Compound & Space group & System & Method & Result & expt. \\
\hline
rock salt LiI & - & 4 GPa & DFT (r2SCAN) & atomic volume 23.6 Å³ per atom & LiI (Fm-3m) at ambient pressure: volume = 27.00 Å³/atom (diffraction) \\
NbSiCSn & P3m1, #156 & - & DFT (PBE) & ρ$_{calc}$ 5.619 g/cm3; average nearest-neighbor distance ⟨d$_{NN}$⟩ 2.203 Å; cell length a 3.468 Å; unit-cell parameter c 14.29 Å; average distance from the Nb site to its first coordination shell 2.538 Å & - \\
anti-CdI2-type Ti$_2$O & P-3m1, #164 & - & MS2 & electronic density of states near the Fermi level (within about 0.2 eV) 0.338 states/eV per atom; average v$_F$ 4.085 10⁵ m/s & - \\
Ir4In5Ga3 & P-43m & - & MACE-MPA-0 (machine-learned potential) & Hill-averaged shear modulus G$_H$ 9.84 GPa; VRH Young's modulus 28.58 GPa; C11 123.9 GPa; C12 87.73 GPa; C44 6.38 GPa; isotropic Poisson ratio (VRH) 0.452 & - \\
SnZnSc$_2$O$_6$ & P-6m2, #187 & - & DFT (PBEsol) & ΔE$_f$ -2.45 eV per atom & - \\
Al2Ge4O11 & P-1 & -1% uniaxial strain along [010] & r²SCAN+D3(BJ) & maximum first-shell O–neighbour separation r$_{max}$ 1.937 Å; average Poisson strain 0.327 % & - \\
wurtzite SiC & - & 5 GPa & DFT (PBEsol) & calculated VBM–CBM gap 2.08 eV & SiC (2H, P63mc) at ambient pressure: band gap = 3.3 eV (298 K, indirect, approximate) \\
ordered Sn$_{0.5}$Ge$_{0.5}$ & C2/m, #12 & +0.75% (001) biaxial strain & PET-OMAD-S (machine-learned potential) & lowest zone-centre optic mode frequency (negative when imaginary) 44.20 1/cm & - \\
TiSrO$_3$ & R3m, #160 & - & DFT (PBEsol) & atomic volume 11.8 Å³ per atom & TiSrO3 (Pm-3m): volume = 11.91 Å³/atom (diffraction) \\
VMoNb$_2$O$_8$ & Pm, #6 & - & BLYP & net spin moment 0.15 μB/atom & - \\
NbTiPb$_2$O$_6$ & P4/mmm, #123 & - & DFT-LDA & electronic density of states near the Fermi level (within about 0.2 eV) 0.242 states/eV per atom & - \\
Ni$_5$Co$_4$Fe$_2$Mn & Pmmm, #47 & 8 GPa & DFT (PBEsol) & electronic density of states near the Fermi level (within about 0.4 eV) 1.049 states/eV per atom; degree of spin polarisation around E$_F$ -6.59 %; highest spin moment of any atom 2.641 Bohr magnetons & - \\
PdPtSi$_2$ & Pmc2$_1$, #26 & - & DFT (PBE) & atomic volume 15.4 Å³ per atom & - \\
TaZr$_3$Hf$_2$N$_6$ & P3m1, #156 & -1.5% (0001) biaxial strain & DFT (r2SCAN) & electronic density of states near the Fermi level (within about 0.4 eV) 0.285 states/eV per atom; strain energy per atom 10.66 meV per atom; mean in-plane normal stress in the tension-positive convention -9.617 GPa & - \\
Zr3Ti4N7 & C2/m & +1.6% uniaxial strain along [001] & DFT (PBEsol) & electronic density of states near the Fermi level (within about 0.4 eV) 0.405 states/eV per atom; strain energy per atom 3.710 meV per atom; uniaxial tensile stress (negative in compression) 6.949 GPa & - \\
HfZr4Ti3Si8 & Pm & -1.5% biaxial strain in the (001) plane & DFT (PBE) & atomic volume 16.3 Å³ per atom & - \\